Calculated properties

Task: estimate the DFT (r2SCAN) result for the (100) surface of Ba2InO3Cl [P4/nmm] (10.5 Å film).
Answer: E$_{surf}$ 0.78 J/m^2

Q: What does DFT (r2SCAN) give for a (11$\bar{2}$0)-oriented surface of Ca$_4$La [R$\bar{3}$m] (5.7 Å film)?
A: The E$_{surf}$ is 0.60 J/m^2.

Task: estimate the DFT (PBEsol) result for a neutral strontium-on-titanium antisite defect in Sr$_3$TaTi$_2$O$_9$ [P$\bar{3}$m1] (45-atom cell, from the pure elements).
Answer: ΔE$_f$ 3.81 eV

Q: What does SevenNet-0 (machine-learned potential) give for ordered Hf$_{0.5}$Ti$_{1.5}$CrSi$_2$ [Amm2]?
A: The atomic volume is 14.8 Å3/atom.

Task: estimate the DFT (PBEsol) result for the (010) surface of V2IrTe6 [C2/m] (7.9 Å film).
Answer: work function φ 4.65 eV

Q: What does DFT (PBEsol) give for a (1 1 0)-oriented surface of MnFe$_2$CoPt$_2$ [P4mm] (5.6 Å film)?
A: The average nearest-neighbour interatomic distance is 2.505 Å, the vertical distance between the film's topmost and bottommost nuclei is 4.041 Å and the closest atom–atom distance is 2.326 Å.

Q: What does PET-OMat-S (machine-learned potential) give for a neutral carbon interstitial in HfTa$_2$C$_2$ [Immm] (35-atom cell, from the pure elements)?
A: The ΔE$_f$ is -1.50 eV.

Q: What does DFT (PBEsol) give for Pt$_2$NiAg [R$\bar{3}$m]?
A: The C12 is 165.0 GPa, the C13 is 146.1 GPa, the C33 is 325.7 GPa, the C44 is 50.96 GPa, the maximum site-projected spin moment is 0.796 Bohr magnetons and the isotropic Poisson ratio (VRH) is 0.349.

Task: estimate the r2SCAN+rVV10 result for a (1 0 0)-oriented surface of ScNi$_2$Ge$_2$ [I4/mmm] (7.7 Å film).
Answer: calculated bandgap energy 0.00 eV

Q: What does EV93 give for MgAgBi [P4/nmm]?
A: The electronic DOS in a window of about ±0.2 eV centered on the Fermi energy is 0.203 states/eV per atom.

Task: estimate the DFT (r2SCAN) result for a (001) surface slab of Ta$_4$Mo (about 8 Å thick ({100} on the underlying cubic axes)).
Answer: electronic DOS in a window of about ±0.2 eV centered on the Fermi energy 0.932 states/eV per atom

Task: estimate the DFT (r2SCAN) result for Cu$_2$Pd$_3$O$_8$ [Imm2] (remark: doubtful: the cell and its end members may not have kept one structure).
Answer: formation energy referenced to the F$\bar{4}$3m phases of Cu$_5$O$_8$ and Pd$_5$O$_8$ -35.88 meV/atom

Q: What does r2SCAN+D3(BJ)+SOC give for a (1 0 0)-oriented surface of BaPtGa$_3$ [I4mm] (8.9 Å film) (remark: doubtful)?
A: The electronic DOS in a window of about ±0.2 eV centered on the Fermi energy is 0.503 states/eV per atom.

Task: estimate the hybrid DFT (HSE06) result for a (0 1 0)-oriented surface of ordered Mg$_{0.5}$Cd$_{0.5}$O [Pmmn] (6.7 Å film).
Answer: IP 5.70 eV

Task: estimate the HISS result for a (1 1 0)-oriented surface of RbIn$_4$I$_5$ [I4/m] (7.7 Å film).
Answer: electron affinity 2.56 eV

Q: What does rev-vdW-DF2 give for rhodium at the iridium position in Sr$_4$IrO$_6$ [R$\bar{3}$c] (1 in 4)?
A: The net spin magnetisation per cell is 4.001 Bohr magnetons and the maximum site-projected spin moment is 0.750 Bohr magnetons.

Q: What does DFT (PBEsol) give for CoNi5Ga2 [I4/mmm]?
A: The net magnetic moment μ is 0.33 Bohr magnetons per atom.

Task: estimate the rMS-RPBEl result for a neutral scandium-on-aluminum antisite defect (site 1 of 2) in Sc$_4$AgAl$_3$ [Pmmm] (32-atom cell, from the pure elements) (remark: doubtful: it includes the strain energy of another functional's geometry).
Answer: ΔE$_f$ 1.11 eV

Q: What does r2SCAN+SOC give for a (1 1 0)-oriented surface of V$_4$Pt$_5$Au [P4/mmm] (5.7 Å film)?
A: The work function φ is 4.93 eV.

Q: What does r2SCAN+rVV10 give for a (1 1 0)-oriented surface of CoTe$_2$ [C2/m] (10.0 Å film)?
A: The E$_{surf}$ is 1.00 J/m^2.

Task: estimate the PET-OMAD-S (machine-learned potential) result for YInSnBr$_6$ [P312].
Answer: C44 5.59 GPa, isotropic Poisson ratio (VRH) 0.372, polycrystalline longitudinal sound velocity 2.229 km s⁻¹, speed of sound (shear waves, polycrystal) 1.006 km s⁻¹ and Debye temperature from elastic wave velocities 102.2 K

Task: estimate the DFT (r2SCAN) result for Fe$_2$AlB$_2$ MAB phase.
Answer: electronic DOS in a window of about ±0.4 eV centered on the Fermi energy 0.191 states/eV per atom, spin polarization around the Fermi energy 27.17 % and maximum site-projected spin moment 1.602 Bohr magnetons
Experiment gives it an ordered moment of 1.3 μB (for Fe, 8 K, neutron powder diffraction).

Task: estimate the r2SCAN+rVV10 result for the (001) surface of Pb2SSe [I41/amd] (9.0 Å film).
Answer: IP 4.50 eV

Task: estimate the rMS-RPBEl result for Mo substituting for Sn in Cu3Sn [P63/mmc] (1 in 6) (remark: doubtful: it includes the strain energy of another functional's geometry).
Answer: energy of substitution 2.28 eV

Task: estimate the hybrid DFT (HSE06) result for a (110) film of Ba3Ga2 (about 12 Å thick, with Sr for the outermost Ba).
Answer: electronic DOS in a window of about ±0.2 eV centered on the Fermi energy 0.612 states/eV per atom

Task: estimate the SevenNet-l3i5 (machine-learned potential) result for IrNi5Cu2 [Immm].
Answer: atomic volume 11.5 Å3/atom

Q: What does DFT (r2SCAN) give for HgSiO$_3$ [R$\bar{3}$c]?
A: The atomic volume is 9.6 Å3/atom.

Task: estimate the HSEsol result for a (1 1 0)-oriented surface of V$_3$Rh$_7$ [C2/m] (14.5 Å film).
Answer: calculated bandgap energy 0.00 eV

Q: What does r2SCAN+SOC give for Na substituting for Zr in ZrTa3Nb4 [P4/mmm] (1 in 4)?
A: The electronic DOS in a window of about ±0.4 eV centered on the Fermi energy is 1.332 states/eV per atom.

Q: What does hybrid DFT (HSE06) give for CsLiCdO$_2$ [C2/m]?
A: The atomic volume is 17.5 Å3/atom.

Task: estimate the SevenNet-l3i5 (machine-learned potential) result for a neutral calcium-on-magnesium antisite defect in BaCaMgTe$_3$ [Cmcm] (36-atom cell, from the pure elements).
Answer: ΔE$_f$ -0.68 eV

Task: estimate the r2SCAN+D3(BJ)-ATM result for a neutral potassium interstitial in KTiPSe$_5$ [P$\bar{1}$] (32-atom cell, from the pure elements) (remark: doubtful: it includes the strain energy of another functional's geometry).
Answer: ΔE$_f$ -2.02 eV